LaRhSb in P6₃/mmc by DFT (r2SCAN) => ρ 8.02 g/cm³, E_hull (compound itself excluded from the hull) 27 meV/atom, crystal binding energy relative to isolated atoms 5.05 eV/atom, total density of states (TDOS) at EF 1.14 per eV per atom
Cl₅CoCs₅F₃ in P4mm by DFT (r2SCAN) => E_form -2.21 eV/atom
Zr2Co2BeSi in Pmc21 by DFT (r2SCAN) => ρ 6.66 g/cm³, crystal binding energy relative to isolated atoms 5.41 eV/atom, total density of states (TDOS) at EF 0.40 per eV per atom
La₄O₇Pd in C2/m by hybrid DFT (HSE06) => theoretical band gap 2.19 eV
CoF₄ in Cmce by r²SCAN+U => ρ 3.60 g/cm³
half-Heusler BiMgNi in F-43m by DFT (r2SCAN) => ρ 8.14 g/cm³, E_hull (compound itself excluded from the hull) -22 meV/atom, crystal binding energy relative to isolated atoms 3.09 eV/atom, total density of states (TDOS) at EF 0.48 per eV per atom
B₄CrZr in Cmmm by DFT (r2SCAN) => ρ 5.70 g/cm³, E_hull (compound itself excluded from the hull) -14 meV/atom, crystal binding energy relative to isolated atoms 6.38 eV/atom, total density of states (TDOS) at EF 0.22 per eV per atom
C₂Cl₃O₂Pt₂ in P-1 by r²SCAN+D4 => ρ 5.03 g/cm³, E_hull (compound itself excluded from the hull) 77 meV/atom
orthorhombic ZnSnN2 in Pna21 by r²SCAN+rVV10 => ρ 6.59 g/cm³, E_hull (compound itself excluded from the hull) -107 meV/atom, crystal binding energy relative to isolated atoms 3.84 eV/atom
CaKSb in P4/nmm by DFT (PBE) => net magnetic moment μ 0.00 μB per atom
CuMnNaO₄ in C2/m by r²SCAN+U => cell volume per atom 11.3 Å3/atom
SbSeI in Pnma by r²SCAN+D4 => cell volume per atom 34.5 Å3/atom [lab value: volume 31.15 Å³/atom (diffraction)]
F₁₃Mn₄Tl₃ in I4/mmm by hybrid DFT (HSE06) => theoretical Eg^dir 1.39 eV
SnNH in P213 by vdW-DF3-opt2 => net magnetic moment μ 0.00 μB per atom
AsSSe in P3₁21 by hybrid DFT (HSE06) => theoretical band gap 2.58 eV
CuLuSe₂ in P3m1 by DFT (r2SCAN) => electronic contribution to the dielectric constant from r2SCAN 8.61